DFT results

We ran DFT (r2SCAN) on Cd<sub>Al</sub> in AlCr<sub>2</sub>S<sub>6</sub>Sc (space group R3) (1-in-4 replacement) and found that its lattice constant a is 6.180 Å, its lattice parameter c is 16.67 Å, its average distance from the impurity site to the 6 nearest atoms is 2.618 Å and its ΔV<sub>atom</sub>/V<sub>atom</sub> is 1.419 %.
We ran DFT-PBEsol on Ag<sub>Ni</sub> (site 1 of 4) in Fe<sub>6</sub>Ni<sub>4</sub>PdPt (space group P4mm) (x_Ag = 25%) and found that its lattice constant a is 2.593 Å, its lattice parameter c is 21.85 Å, its average distance from the impurity site to the 12 nearest atoms is 2.710 Å and its ΔV<sub>atom</sub>/V<sub>atom</sub> is 4.660 %.
We ran hybrid DFT (HSE06) on As<sub>N</sub> (site 4 of 4) in Al<sub>4</sub>GeN<sub>6</sub>Zn (space group Cm) (1-in-18 replacement) and found that its lattice constant a is 5.512 Å, its unit-cell parameter b is 9.540 Å, its lattice parameter c is 5.126 Å, its average distance from the impurity site to the 4 nearest atoms is 2.267 Å and its ΔV<sub>atom</sub>/V<sub>atom</sub> is 4.728 %.
When FLaO<sub>3</sub>Se (space group P-1) is calculated with DFT (r2SCAN), the lattice constant a is 4.693 Å, the unit-cell parameter b is 6.799 Å, the lattice parameter c is 7.403 Å, the crystallographic density D<sub>x</sub> is 4.048 g/cc, the average nearest-neighbor distance is 1.911 Å and the min. internuclear distance is 1.672 Å.
We ran DFT (r2SCAN) on AsGa<sub>3</sub>PSb (space group P3m1) and found that its lattice constant a is 4.069 Å and its lattice parameter c is 19.98 Å.
When Cd5Zn3S7Te (space group Cm) is calculated with DFT (r2SCAN), the lattice constant a is 14.23 Å, the unit-cell parameter b is 8.140 Å and the lattice parameter c is 6.651 Å.
As measured, In3Zr (I4/mmm) has a = 4.248, c = 9.785 Å (powder X-ray diffraction). We ran DFT (r2SCAN) on In<sub>3</sub>Zr (space group I4/mmm) and found that its lattice constant a is 4.255 Å, its lattice parameter c is 9.886 Å, its crystallographic density D<sub>x</sub> is 8.084 g/cc, its average nearest-neighbor distance is 3.009 Å and its min. internuclear distance is 3.009 Å.
We ran DFT (r2SCAN) on Te<sub>S</sub> (site 2 of 2) in B<sub>2</sub>Cu<sub>2</sub>S<sub>3</sub>Se (space group C2) (1-in-12 replacement) and found that its lattice constant a is 10.52 Å, its unit-cell parameter b is 5.094 Å, its lattice parameter c is 5.140 Å, its average distance from the impurity site to the 2 nearest atoms is 2.231 Å and its ΔV<sub>atom</sub>/V<sub>atom</sub> is 3.022 %.